{"compound": "ZnIn₂GeN₄", "space_group": "Pc, monoclinic", "method": "r2SCAN+rVV10", "volume per atom [A^3/atom]": 13.2}
{"compound": "MgZn₂(AsO₄)₂", "space_group": "P2₁/c, monoclinic", "method": "HSE06", "volume per atom [A^3/atom]": 13.4}
{"compound": "lanthanum formate", "space_group": "R3m, rhombohedral", "method": "r2SCAN+rVV10", "volume per atom [A^3/atom]": 10.5}
{"compound": "BaPd₃Al₂", "space_group": "P6/mmm, hexagonal", "method": "r2SCAN", "volume per atom [A^3/atom]": 19.3}
{"compound": "BaAu₂F₈", "space_group": "I4̄, tetragonal", "method": "r2SCAN", "volume per atom [A^3/atom]": 16.4, "measured": "volume 16.55 Å³/atom (diffraction)"}
{"compound": "perovskite HoVO₃", "method": "r2SCAN+U+rVV10", "volume per atom [A^3/atom]": 11.0, "measured": "volume 11.35 Å³/atom (diffraction)"}
{"compound": "NdMg₁₂", "space_group": "I4/mmm, tetragonal", "method": "r2SCAN", "volume per atom [A^3/atom]": 23.9, "measured": "volume 24.24 Å³/atom (diffraction)"}
{"compound": "HfCoAs", "space_group": "Pnma, orthorhombic", "method": "PBEsol", "volume per atom [A^3/atom]": 14.4}
{"compound": "Ta₂Te", "space_group": "P4/nmm, tetragonal", "method": "vdW-DF3-opt2", "volume per atom [A^3/atom]": 21.5}
{"compound": "Ba₂HfO₄", "space_group": "I4/mmm, tetragonal", "method": "PBE0", "volume per atom [A^3/atom]": 16.7}
{"compound": "Mg₂Ir₅GeB₂", "space_group": "P4/mbm, tetragonal", "method": "r2SCAN", "volume per atom [A^3/atom]": 12.9}
{"compound": "Cr3MnAl2", "space_group": "P4mm", "system": "no spin", "method": "r2SCAN", "volume per atom [A^3/atom]": 12.1}
{"compound": "PdSbSe", "space_group": "P2₁3, cubic", "method": "r2SCAN", "volume per atom [A^3/atom]": 21.7, "measured": "volume 21.02 Å³/atom (diffraction)"}
{"compound": "Fe₄AlGe", "space_group": "C2/m, monoclinic", "method": "r2SCAN", "volume per atom [A^3/atom]": 12.4}
{"compound": "Ba₃Ag₄Au₄", "space_group": "Immm, orthorhombic", "method": "r2SCAN", "volume per atom [A^3/atom]": 27.0}
{"compound": "NaNbN₂", "space_group": "R3̄m, rhombohedral", "method": "r2SCAN", "volume per atom [A^3/atom]": 11.9}
{"compound": "Cu₂AlBS₄", "space_group": "I4̄, tetragonal", "method": "r2SCAN", "volume per atom [A^3/atom]": 16.1}
{"compound": "Ba4SrO5", "space_group": "I4/m", "method": "r2SCAN", "volume per atom [A^3/atom]": 20.5}
{"compound": "Bi₄As₂Se₃", "space_group": "P3̄m1, trigonal", "method": "HSE06+D3", "volume per atom [A^3/atom]": 27.0}
{"compound": "orthorhombic barium bromide", "space_group": "Pnma, orthorhombic", "method": "r2SCAN", "volume per atom [A^3/atom]": 34.6, "measured": "volume 33.90 Å³/atom (diffraction)"}
{"compound": "Ti3GeC2", "space_group": "P63/mmc", "method": "PBEsol", "volume per atom [A^3/atom]": 12.0}
{"compound": "Dy₂Cu₃Ga", "space_group": "Cm, monoclinic", "method": "r2SCAN", "volume per atom [A^3/atom]": 18.0}
{"compound": "GaHf₃N₂", "space_group": "P6₃/mmc, hexagonal", "method": "r2SCAN", "volume per atom [A^3/atom]": 14.1}
{"compound": "TiTaN", "space_group": "P3m1", "method": "r2SCAN+rVV10", "volume per atom [A^3/atom]": 12.7}